{"compound": "K3AuI2", "space_group": "I4/mmm", "method": "r2SCAN-L", "theoretical minimum direct band gap [eV]": 3.312}
{"compound": "AlGa6P5As2", "space_group": "R3m, no. 160", "method": "DFT (LDA)", "remark": "doubtful: it includes the strain energy of another functional's geometry", "enthalpy of formation [eV/atom]": -0.41}
{"compound": "La2Au", "space_group": "R-3m", "method": "vdW-DF3-opt2", "average DOS within approximately ±0.2 eV of the Fermi level [states/eV per atom]": 1.468, "avg. Fermi velocity v_F [10⁵ m/s]": 2.907}
{"compound": "MoNi4", "space_group": "I4/m", "method": "HISS", "theoretical band gap [eV]": 0.00, "experiment": "band gap 0 eV (metallic, no gap)"}
{"compound": "In2BaS2Se2", "space_group": "Cccm, no. 66", "method": "DFT-r2SCAN", "CBM effective mass [m0]": 0.28}
{"compound": "yttrium scandium indium nitride Y2ScInN4", "space_group": "P4mm, no. 99", "system": "(001) biaxial strain, ε = +1%", "method": "DFT-HSE06", "theoretical band gap [eV]": 1.48}
{"compound": "Cu2GeS3", "space_group": "Imm2, no. 44", "method": "HSE12", "mean atomic volume [A^3/atom]": 18.6}
{"compound": "CaB2S4", "space_group": "Cccm, no. 66", "method": "N12", "mean atomic volume [A^3/atom]": 17.4}
{"compound": "Y-Ni-Zn compound Y2NiZn", "space_group": "P4/mmm, no. 123", "system": "in the unit cell of Y2AuZn", "method": "optB86b-vdW", "average DOS within approximately ±0.2 eV of the Fermi level [states/eV per atom]": 0.661, "avg. Fermi velocity v_F [10⁵ m/s]": 4.527}
{"compound": "Zr-Zn compound ZrZn3", "space_group": "Pm-3m, no. 221", "method": "DFT (LDA)", "remark": "doubtful: it includes the strain energy of another functional's geometry", "enthalpy of formation [eV/atom]": -0.25}
{"compound": "cesium potassium telluride CsKTe", "space_group": "P4/nmm, no. 129", "method": "DFT-HSE06", "mean atomic volume [A^3/atom]": 48.1}
{"compound": "GaAgSe2O8", "space_group": "C2/m, no. 12", "method": "RPA@r2SCAN", "enthalpy of formation [eV/atom]": -0.96}